At the GGA-PBE level, PbSiGe2 (space group Pmm2) (+1.5% uniaxial strain along [100]) shows a V/N of 27 Å³/atom.

At the PET-MAD-S 1.6 (machine-learned potential) level, the yttrium ruthenium silicide YRu<sub>3</sub>Si<sub>2</sub> (space group P6/mmm, no. 191) (+3% biaxial strain in the (10-10) plane) shows a V/N of 16 Å³/atom.

According to GGA-PBEsol, ThCr2Si2-type BaCu<sub>2</sub>S<sub>2</sub> (-1% uniaxial strain along [100]) has a V/N of 18 Å³/atom. In experiments on unstrained BaCu2S2 (Pnma), the volume is 19.67 Å³/atom (diffraction).

At the MACE-MPA-0 (machine-learned potential) level, tin(IV) oxide (space group P3<sub>1</sub>21, no. 152) shows a V/N of 19 Å³/atom. When SnO2 (P42/mnm) is measured, the volume is 11.97 Å³/atom (diffraction).